formula	symmetry	case	functional	volume [Å³/atom]	experimental value
HfNbC	Pmn21	-	DFT-PBEsol	14.9	-
titanium gallium nitride (Ti4GaN2)	Cmcm, orthorhombic	-	DFT (r2SCAN)	12.6	-
yttrium ruthenium rhodium germanide (YRuRh3Ge6)	Cmm2, orthorhombic	spin polarization neglected	DFT (r2SCAN)	17.4	-
NaSr2Ta3O9	P-3m1	-	r²SCAN+rVV10	12.8	-
Sc15In16SbO48	R3, rhombohedral	-	r²SCANh	12.2	-
technetium germanide (TcGe63)	P-43m, cubic	-	DFT (r2SCAN)	22.8	-
In2GeSe4	C2/m	-	r²SCANh	25.2	-
magnesium scandium aluminum oxide (MgScAlO4)	R3m, rhombohedral	-	hybrid DFT (HSE06)	10.7	-
scandium molybdenum germanide (Sc3Mo2Ge3)	P6_3/mcm, hexagonal	-	DFT (r2SCAN)	17.5	-
IrGa4Al intermetallic	I4/mcm, tetragonal	-	DFT (r2SCAN)	16.6	-
thorium rhodium hydride (Th2Rh6H)	Fm-3m, cubic	-	DFT (r2SCAN)	15.6	-
Mg15HgTa8N24	P1	-	r²SCANh	13.3	-
RaSr3Ca4Co4(PO4)8	P1, triclinic	-	r²SCAN+U	12.9	-
thallium indium sulfide (Tl3InS2)	C2/m, monoclinic	-	r²SCAN+rVV10	28.6	-
vanadium monoselenide (VSe)	Fm-3m, cubic	spin polarization neglected	DFT (r2SCAN)	16.5	VSe (P63/mmc): volume 16.59 Å³/atom (diffraction)
Ca3Al3GeTaO12	Ia-3, cubic	-	hybrid DFT (HSE06)	11.4	-